K3Na2I5 (space group Immm)
functional: HISS
calculated largest gap near EF: 5.096 eV
calculated occupied-unoccupied gap: 5.096 eV

ZrInSn (space group Cmcm), (001) slab, 6.2 Å film
functional: r2SCAN
⟨dNN⟩: 2.968 angstrom
film thickness t from the outermost nuclear positions: 4.367 angstrom
separation of the closest pair of atoms: 2.898 angstrom

LaCrF6 (space group Fm-3m)
functional: r²SCAN+rVV10
remark: doubtful
reciprocal of the direction-averaged inverse hole effective mass: 8.467 m₀

CrIr2Zn (space group P4/mmm), H(i) (q = 0), 32-atom cell
functional: GAM
density of states N(E) averaged over approximately EF ± 0.4 eV: 0.740 states/eV per atom

Sr3Cu4Al2 (space group C2/m), (110) surface, 8.0 Å film
functional: HISS
calculated VBM–CBM gap: 0.0 eV

alpha-stannous sulfide (space group Pnma), Ge(S), 1 in 16
functional: r2SCAN
unit-cell parameter a: 11.20 angstrom
cell length b: 3.950 angstrom
lattice constant c: 4.594 angstrom
average distance from the dopant site to its 3 nearest neighbors: 2.764 angstrom
atomic volume change ΔΩ/Ω0: -1.055 %

KPb2C2O6F (space group P63/mmc)
functional: r²SCAN+rVV10
mean atomic volume: 14 Å³ per atom
expt.: volume 14.12 Å³/atom (296 K, diffraction)

1T-ZrSe2 (space group P-3m1)
functional: rev-vdW-DF2
mean atomic volume: 25 Å³ per atom

TiVSn2S8 (space group P2/m), sheet, 2 layers
functional: rVV10
density of states N(E) averaged over approximately EF ± 0.2 eV: 0.325 states/eV per atom
spin polarisation in the vicinity of the Fermi level: 21.89 %
maximum site-projected spin moment: 0.165 Bohr magnetons

Hf3Ti2In (space group Cmmm)
functional: PET-OMAD-S (machine-learned potential)
isotropic shear modulus μ (Hill approximation): 36.82 GPa
E_Hill: 98.20 GPa
Poisson's ratio (Voigt–Reuss–Hill average): 0.334
longitudinal sound speed in the polycrystalline material: 3.760 km/s
polycrystalline transverse sound velocity: 1.879 km/s
θD from the mean sound velocity: 232.0 K

TiPd2In (space group P6_3/mmc), (10-10) slab, 11.4 Å film
functional: BEEF-vdW
work function φ: 4.7 eV

Ca2Mg5Y (space group I4/mmm)
functional: PET-OMAD-S (machine-learned potential)
bulk modulus B: 31 GPa

HfSnPtSe6 (space group R3), sheet, 1 layer
functional: HSE06+D3(BJ)
remark: doubtful: it includes the strain energy of another functional's geometry
enthalpy of formation: -0.6 eV atom⁻¹

MgGa2GeN4 (space group Amm2)
functional: LC-ωPBE
median ħω of optical transitions: 14.77 eV

InGaAlN3 (space group Cc), Si(N) (next to 1 Al, 2 Ga and 1 In), 4.17% Si
functional: r2SCAN
unit-cell parameter a: 9.899 angstrom
cell length b: 5.719 angstrom
lattice constant c: 5.352 angstrom
average distance from the dopant site to its 4 nearest neighbors: 2.319 angstrom
atomic volume change ΔΩ/Ω0: 3.175 %

Sr2Pd3ZnSi4 (space group P-4m2)
functional: rev-vdW-DF2
enthalpy of formation: -0.6 eV atom⁻¹